Calculated properties

1. Cd2SrF6 in C2/m: DFT-r2SCAN atomic volume 17 Å³/atom
2. Ni2Pd2TiHf2P4 in Pm, pressure: 8 GPa: DFT-r2SCAN atomic volume 14 Å³/atom
3. HfSnLaAs3 in P21/m: DFT-PBEsol atomic volume 23 Å³/atom
4. C8H10N2O3 in Cc, pressure: 4 GPa: rVV10 atomic volume 8 Å³/atom [experimental value: C8H10N2O3 (Cc) at ambient pressure: volume 10.17 Å³/atom (223 K, diffraction)]
5. CH3N3O2Se in P-1, pressure: 2 GPa: r2SCAN+D4 atomic volume 11 Å³/atom
6. Mg3Zn2S4Se in R3m: DFT-PBEsol atomic volume 22 Å³/atom
7. ordered HgSe0.8Te0.2 in R3m, +3% (0001) biaxial strain: PET-MAD-S 1.6 (machine-learned potential) atomic volume 32 Å³/atom
8. Al6Cr6Mn in Immm: PET-OMat-S (machine-learned potential) atomic volume 14 Å³/atom